Simulation summary

Compound  Symmetry  System  Functional  Remark  net magnetization [μ_B/atom]  observed
Heusler Co2MnSi  -  (110) plane strained biaxially by +4.5%  BLYP  -  1.3  unstrained Co2MnSi (full-Heusler, Fm-3m): saturation moment per atom = 1.27 μB (bulk)
Cu2FePd  P4mm  +2% axial strain in the [100] direction  PBEsol+SOC  -  0.8  -
Rh2Ni3  Immm  -1% biaxial strain in the (100) plane  DFT-PBEsol  doubtful: two programs disagree under PBEsol  0.0  -
Al3MnRh2  P4/mmm  (001) plane strained biaxially by +0.75%  PBEsol+SOC  -  0.4  -
Fe7Ga  Fm-3m  -  DFT (LDA)  -  2.0  -
Au3Fe6IrRh2  C2/m  -  DFT-r2SCAN  -  1.8  -
MoS3TeZr  P3m1  -  HSE06+D3(BJ)  -  0.1  -
L12-ordered Fe3Pt  -  -  MS-B86bl  -  2.2  saturation moment per atom = 2.15 μB